DFT results

[GGA-PBEsol] B1 strontium monoxide, uniaxial strain ∥ [001]: -1%: low-frequency dielectric constant = 19.1 [experimental value: unstrained SrO (Fm-3m): static permittivity 13.3 (273 K, dielectric measurement at 2 MHz)]
[GGA-PBEsol] rock-salt caesium hydride in #225: low-frequency dielectric constant = 9.7
[GGA-PBEsol] ScLiS2 in #166, ε_biax = -3% in the (0001) plane: low-frequency dielectric constant = 18.4
[GGA-PBE] AlScCu2O4 in #12: low-frequency dielectric constant = 12.3
[GGA-PBE] LiF (lithium fluoride) in #225: low-frequency dielectric constant = 10.5 [experimental value: static permittivity 9 (cubic)]
[GGA-PBEsol] HfZrO4 (hafnium zirconate) in #119: low-frequency dielectric constant = 14.1 [experimental value: Hf0.5Zr0.5O2 (orthorhombic Pca2_1 (ferroelectric), Pca21): static permittivity 32 (film, 10 nm, 300 K, capacitance-electric field measurement)]
[PBE+D3(BJ)] MoWS2Se2 in #6, uniaxial strain ∥ [100]: +1.5%: low-frequency dielectric constant = 13.7
[GGA-PBEsol] BaTiO3 in Amm2, +3% uniaxial strain along [010]: low-frequency dielectric constant = 57.0 [experimental value: unstrained BaTiO3 (orthorhombic perovskite, Amm2): static permittivity 800 (213 to 268 K, approximate, below 100 MHz)]
[PBE+D3(BJ)] CaCs2H2Cl2 in #123: low-frequency dielectric constant = 6.3
[GGA-PBEsol] ZnMgSe2 in #156: low-frequency dielectric constant = 8.8
[GGA-PBEsol] BiCs2SbTe4 in #12 (remark: doubtful): low-frequency dielectric constant = 32.5
[GGA-PBEsol] 2H-carborundum in #186, P = 12 GPa, initial structure: wurtzite: low-frequency dielectric constant = 10.4 [experimental value: SiC (cubic) at ambient pressure: static permittivity 9.72 (298 K, from infrared)]
[r²SCAN] Cd2GeSiO6 in #146: low-frequency dielectric constant = 12.1
[r²SCAN] 2H-aluminium nitride, ε_biax = +3.6% in the (0001) plane: low-frequency dielectric constant = 8.9 [experimental value: unstrained AlN (P63mc): static permittivity 9.1 (zero frequency)]
[GGA-PBEsol] GaB2N3 in Imm2, +0.8% biaxial strain in the (001) plane: low-frequency dielectric constant = 9.4
[GGA-PBEsol] Mg3CdS4 in P-43m, -4.5% biaxial strain in the (111) plane: low-frequency dielectric constant = 7.0
[GGA-PBE] ZnCdSe2 in #115 (remark: doubtful): low-frequency dielectric constant = 11.8
[GGA-PBE] 2H-CuScO2, ε_biax = -1.6% in the (0001) plane: low-frequency dielectric constant = 13.4
[GGA-PBE] GaAlAs2 in #156 (remark: doubtful): low-frequency dielectric constant = 14.0
[PBE+D3(BJ)] Janus SnSSe in #156, uniaxial strain ∥ [11-20]: +2.4% (remark: doubtful): low-frequency dielectric constant = 19.2
[PBE+D3(BJ)] W2S3Se in P3m1: low-frequency dielectric constant = 12.2
[GGA-PBEsol] Cs2TiF6 in P-3m1, +0.75% biaxial strain in the (0001) plane: low-frequency dielectric constant = 8.9
[GGA-PBEsol] 3C-gallium monophosphide: low-frequency dielectric constant = 12.7 [experimental value: static permittivity 11.1 (zincblende, 298 K)]
[GGA-PBEsol] CsO (caesium peroxide) in #71: low-frequency dielectric constant = 7.7
[GGA-PBEsol] GaInO3 II, 3 GPa: low-frequency dielectric constant = 12.2
[GGA-PBEsol] SnSi4C5 in #44 (remark: doubtful): low-frequency dielectric constant = 11.3
[GGA-PBE] wurtzite zinc monosulfide, +1% strain along the [0001] axis, no transverse cell relaxation: low-frequency dielectric constant = 9.4 [experimental value: unstrained ZnS (F-43m): static permittivity 8.9 (300 K, oscillator fit to infrared reflectivity)]
[r²SCAN] rutile-type magnesium dihydride: low-frequency dielectric constant = 9.3
[GGA-PBEsol] B3 beryllium selenide, uniaxial strain ∥ [110]: -2%: low-frequency dielectric constant = 7.7
[GGA-PBE] cubic cadmium difluoride, ε_biax = -2% in the (111) plane: low-frequency dielectric constant = 8.9 [experimental value: unstrained CdF2 (fluorite, Fm-3m): static permittivity 8.33 (298 K)]
[GGA-PBEsol] Zn4SSe2Te in #6 (remark: doubtful): low-frequency dielectric constant = 10.3
[GGA-PBEsol] GaAlN2 in R-3m, at 12 GPa: low-frequency dielectric constant = 24.0